First-principles data

r2SCAN+rVV10 run on Tl3Ag2Te6 (I4/mmm) finished: V/N = 31.3 Å^3/atom
DFT (r2SCAN) run on PdAs (Fm-3m) finished: V/N = 17.5 Å^3/atom
hybrid DFT (HSE06) run on TaO2F (Pmma) finished: V/N = 14.9 Å^3/atom
r2SCAN+rVV10 run on alpha-PdBi2 (C2/m) finished: V/N = 25.1 Å^3/atom [measured: volume 24.95 Å³/atom (diffraction)]
DFT (r2SCAN) run on LuSc3Sn3 (R3c) finished: V/N = 24.6 Å^3/atom
DFT (PBEsol) run on ThRh2Si2 (I4/mmm) finished: V/N = 16.7 Å^3/atom
DFT (r2SCAN) run on RbInH3 (Pm-3m) finished: V/N = 15.8 Å^3/atom
DFT (r2SCAN) run on BiN (Fm-3m) finished: V/N = 16.8 Å^3/atom
DFT (PBEsol) run on BaSi2B2O8 (P-3c1) finished: V/N = 12.1 Å^3/atom [measured: BaSi2B2O8 (Pnma): volume 11.57 Å³/atom (diffraction)]
r2SCAN+rVV10 run on Pd3PbBi (P-6m2) finished: V/N = 20.2 Å^3/atom
r2SCAN+rVV10 run on CaAgCl3 (R-3c) finished: V/N = 25.6 Å^3/atom
rev-vdW-DF2 run on hexagonal GeSe finished: V/N = 24.1 Å^3/atom [measured: GeSe (Pnma): volume 22.91 Å³/atom (diffraction)]
DFT (r2SCAN) run on KAgTe2 (P4/mbm) finished: V/N = 34.2 Å^3/atom
vdW-DF3-opt2 run on Ag2IrCl6 (R-3) finished: V/N = 22.1 Å^3/atom
DFT (PBEsol) run on RbCu2Te2 (I4/mmm) finished: V/N = 25.9 Å^3/atom
r2SCAN+rVV10 run on Y2Zn3Si (P6/mmm) finished: V/N = 19.5 Å^3/atom
DFT (r2SCAN) run on NbMnGe (P-62m) finished: V/N = 15.4 Å^3/atom [measured: volume 14.94 Å³/atom (diffraction)]
r2SCAN+U run on LiCrO2 (Fd-3m) finished: V/N = 8.7 Å^3/atom [measured: LiCrO2 (R-3m): volume 8.76 Å³/atom (diffraction)]
DFT (r2SCAN) run on MoRuP (Pnma) finished: V/N = 13.5 Å^3/atom
DFT (r2SCAN) run on KTa3O5F6 (P-62m) finished: V/N = 15.7 Å^3/atom
r2SCAN+rVV10 run on SrB2C2 (I4/mcm) finished: V/N = 11.8 Å^3/atom
DFT (PBEsol) run on Nb12AlSiSb2 (Fm-3) finished: V/N = 17.3 Å^3/atom
r2SCAN+rVV10 run on Zn2Te (Fm-3m) finished: V/N = 24.7 Å^3/atom
DFT (r2SCAN) run on NaSn2P2 (R-3m) finished: V/N = 24.1 Å^3/atom
r2SCAN+D4 run on Bi2B3N3Te4 (P321) finished: V/N = 23.6 Å^3/atom
DFT (r2SCAN) run on SrAgCd (Imm2) finished: V/N = 27.3 Å^3/atom
r2SCAN+D4 run on Lu2(CN2)Br4 (C2/m) finished: V/N = 25.5 Å^3/atom
DFT (r2SCAN) run on CeHf2O6 (Pca2_1) finished: V/N = 12.0 Å^3/atom
DFT (PBEsol) run on ScZrMoAl3 (R-3m) finished: V/N = 17.6 Å^3/atom
r2SCAN+U run on ε-FeO(OH) (Pmn2_1) finished: V/N = 8.3 Å^3/atom [measured: volume 8.19 Å³/atom (diffraction)]
DFT (PBEsol) run on BaPtBi (P6_3/mmc) finished: V/N = 30.4 Å^3/atom
r2SCAN+rVV10 run on RaBaSb (I4/mmm) finished: V/N = 44.7 Å^3/atom